* ordered Sn0.125Si0.875 [Amm2], +2.25% uniaxial strain along [001], other dimensions held: WC calculated band gap Eg 0.15 eV
* Sr2PbO4-type Cd2SnO4: DD-RSH-CAM calculated direct band gap 3.135 eV
* TaTiW6 [P4/mmm]: HSE06 calculated band gap Eg 0.00 eV
* ZnTe [P6422], -1.2% biaxial strain in the (11-20) plane: HSE06 (remark: without LO-TO splitting) highest phonon wavenumber at q = 0 (without LO–TO splitting) 199 cm-1 [observed: unstrained ZnTe (zinc blende, F-43m): highest zone-centre phonon 177 cm⁻¹ (single crystal, 300 K, off-resonance Raman)]
* AlRh6Si4 [P-6m2]: SOGGA volume per atom 13.6 A^3/atom
* TlNaCdO2 [C2/m]: PBEsol volume per atom 17.8 A^3/atom
* RbCrTeS [Cm]: PBEsol polycrystalline longitudinal elastic wave velocity vl 3.838 km s⁻¹, transverse wave speed cT in a polycrystalline solid 2.097 km s⁻¹, θD from elastic constants 236.9 K
* La3Te2S [C2/m]: r²SCAN density of states within about 0.4 eV of the Fermi energy 0.640 states/eV per atom
* MgZn2Se3 [Imm2]: AM05 volume per atom 23.9 A^3/atom
* Sn3Si2Ge [Imm2], -1.5% biaxial strain in the (001) plane: PBE0-1/3 volume per atom 26.6 A^3/atom
* ScTiAl4 [F-43m]: PBEsol incompressibility 104 GPa
* Ca2Nb2O7 [Cmc2_1], on the lattice of Sr2Nb2O7: PBEsol lowest zone-centre optic mode frequency (negative when imaginary) 14.74 cm-1
* ZnPSe2S [P-1]: HSE06+D3(BJ) lowest zone-centre optic mode frequency (negative when imaginary) 50.57 cm-1
* Ga2BP3 [P3m1], +1.2% uniaxial strain along [0001]: PET-OMat-S (machine-learned potential) volume per atom 17.8 A^3/atom
* Cd4Zn3S6Se [R3m], at 1 GPa: r2SCAN0 calculated band gap Eg 2.74 eV
* MoP [Cmcm]: LDA lowest zone-centre optic mode frequency (negative when imaginary) 90.78 cm-1